Computed values

- Pb2GeTa4O13 in P2_1: r²SCAN average volume per atom 15 A^3/atom
- rock-salt LiCl in Fm-3m: r²SCAN average volume per atom 17 A^3/atom; vs lab value: volume 17.00 Å³/atom (diffraction)
- Mn3CoB4 in Cmc2_1: r²SCAN average volume per atom 8 A^3/atom
- Ca2Cu9Au in Pmmm: r²SCAN average volume per atom 15 A^3/atom
- BiSbTe2Se in R3m: r²SCAN average volume per atom 33 A^3/atom
- CsAsO3 in P-42_1c: r²SCAN average volume per atom 20 A^3/atom
- Sc4Nb5C4N5 in P6_3mc: r²SCAN average volume per atom 11 A^3/atom
- 3R-AgInO2: HSE06 average volume per atom 15 A^3/atom; vs lab value: volume 14.63 Å³/atom (diffraction)